DFT results

orthorhombic TiC (Immm) by PET-OMAD-S (machine-learned potential) -> atomic volume 10 Å^3/atom; vs experimental value: TiC (Fm-3m): volume 10.13 Å³/atom (diffraction)
rock-salt AgBr by DFT (PBEsol) -> unit-cell edge length a 5.673 angstrom, D_calc 6.832 g/cc, avg. NN distance rNN 2.836 angstrom, mean interatomic distance between bromine and its 6 nearest neighbouring atoms 2.836 angstrom; vs experimental value: a = 5.77 Å (sodium chloride structure, 298 K), density 6.47 g/cm³ (face centered cubic)
w-AlN, neutral N self-interstitial (N_i), periodic cell with 48 atoms by DFT (PBE) -> largest atomic shift in the host crystal 0.595 angstrom
rhombohedral BiSbTe3 (R3m), two-dimensional crystal, 2-layer by PBE+D3(BJ) -> cleavage energy Ecl 0.5 J m-2
PtNiGe2, thin (010)-oriented layer, slab thickness of about 11 Å, surface indexed in the ordered cell by DFT (PBEsol) -> D(E) averaged from about 0.2 eV below to about 0.2 eV above EF 0.372 states/eV per atom
cubic Cs3AlF6 (Fm-3m), (110) surface, 13.0 Å film by r2SCAN+rVV10 -> surface formation energy 0.4 J m-2
rhombohedral CdCl2 (R-3m), neutral Cl-site vacancy (VCl), Cd-rich case, periodic cell with 48 atoms by MACE-MPA-0+D3(BJ) (machine-learned potential) -> formation energy E_f 0.8 eV
monoclinic HfSnSe2Te2 (Pm), two-dimensional crystal, 2-layer by PBE+D3(BJ) (remark: doubtful) -> work function φ 5.4 eV
Sn2TiGeSe8 (P-4), Ga substituting for Sn, 1 in 4 by DFT (LDA) (remark: doubtful: the moment doesn't fit the electron count, so bands are partly filled on this k-mesh) -> total magnetic moment per cell 0.800 Bohr magnetons, largest single-site spin moment (m_max) 0.068 Bohr magnetons
orthorhombic ordered Sn0.5Ge0.5S (Pmc21), two-dimensional crystal, 3-layer by rVV10 -> cleavage energy Ecl 0.6 J m-2
MgCdTe2 (R3m), (11-20) surface, 7.0 Å film by DFT (PBE) -> EA 3.7 eV
(10-10)-oriented alpha-AgGaO2 surface (R-3m), 4.3 Å thick layer by DFT (PBEsol) -> avg. NN distance rNN 1.967 angstrom, separation of the film's two opposite outermost atomic planes 3.454 angstrom, smallest interatomic separation 1.889 angstrom
CoWP (Pnma), (001) surface, 6.7 Å film by DFT (r2SCAN) (remark: doubtful: the average over energy may be far from the value at the Fermi level itself, and can even change the other way) -> D(E) averaged from about 0.2 eV below to about 0.2 eV above EF 0.596 states/eV per atom
CaY2Se4 (P2/m) by DFT (r2SCAN) -> max. Γ phonon freq. (computed cell) 234.7 1/cm
trigonal ordered AlTe0.25Se0.5S0.25 (P3m1), P incorporated on the Se sublattice (PSe) (site 2 of 2), site fraction 1/8 by PBE+D3(BJ) -> unit-cell edge length a 3.786 angstrom, lattice parameter c 15.86 angstrom, average nearest-neighbor distance at the 3-coordinate dopant site 2.328 angstrom, relative change in volume per atom -1.911 %
(100)-oriented tetragonal Nb3MoCN2 surface (I4mm), 8.7 Å thick layer by DFT (r2SCAN) -> surface formation energy 1.5 J m-2
2H-SiC (P63mc), neutral C interstitial, 36-atom cell by revPBE -> total magnetic moment per cell 1.926 Bohr magnetons, largest single-site spin moment (m_max) 0.213 Bohr magnetons
tetragonal TaVRu2 (P4/mmm) by DFT (PBEsol) -> elastic tensor component C13 226.0 GPa, elastic tensor component C33 362.8 GPa, elastic tensor component C44 82.62 GPa, νH 0.361, longitudinal wave velocity of the polycrystalline aggregate 5.531 km/s, vt (polycrystal) 2.582 km/s
SbAsTa2O8 (P1) by MACE-MPA-0 (machine-learned potential) -> K0 77 GPa
(10-10)-oriented rhombohedral CoPd surface (R-3m), 6.1 Å thick layer by DFT (PBE) -> D(E) averaged from about 0.2 eV below to about 0.2 eV above EF 1.185 states/eV per atom, spin polarisation near the Fermi level -75.13 %, largest single-site spin moment (m_max) 1.961 Bohr magnetons
(100)-oriented orthorhombic PtPdGeSi surface (Pmn21), 5.4 Å thick layer by DFT (r2SCAN) -> D(E) averaged from about 0.2 eV below to about 0.2 eV above EF 0.461 states/eV per atom
monoclinic Ge2BiSbTe5 (Cm) by DFT (PBEsol) -> smallest interatomic separation 2.745 angstrom
VO2, thin (100)-oriented layer, thickness ~9 Å, Se replacing the outermost O atoms by DFT (PBE) -> magnetic moment 0.4 μB/atom
(001)-oriented scheelite-type YVO4 surface, 11.1 Å thick layer by DFT (r2SCAN) -> EA 4.5 eV
RhCo2 (Immm), (010) surface, 3.6 Å film by DFT (PBE) -> calculated VBM–CBM gap 0.0 eV
rhombohedral ordered In0.5Al0.5N (R3m), O incorporated on the N sublattice (ON) (next to 1 Al and 3 In), site fraction 1/14 by DFT (PBEsol) -> ΔE_sub -2.1 eV
BaMnAu2 (P4/mmm) by DFT (PBEsol) -> atomic volume 22 Å^3/atom
C (Fd-3m) by revPBE -> atomic volume 6 Å^3/atom; vs experimental value: volume 5.67 Å³/atom (303 K, diffraction)
rhombohedral ScGa2AlO6 (R3), Hf incorporated on the Sc sublattice (HfSc), site fraction 1/4 by DFT (LDA) -> calculated largest gap near EF 3.528 eV, calculated electronic gap between occupied and empty levels 0.000 eV
hexagonal Hf3Sn3O2 (P-62m) by DFT (PBEsol) -> D_calc 9.904 g/cc, avg. NN distance rNN 2.411 angstrom, unit-cell edge length a 6.355 angstrom, lattice parameter c 4.427 angstrom, mean interatomic distance between tin and its 2 nearest neighbouring atoms 3.046 angstrom
WMoN2 (Pmm2) by PET-OMAD-S (machine-learned potential) -> formation energy per atom -0.4 eV/atom
monoclinic TaZrS4 (P2/m), two-dimensional crystal, 1-layer slab by r2SCAN+rVV10 (remark: doubtful: it includes the strain energy of another functional's geometry) -> formation energy per atom -1.4 eV/atom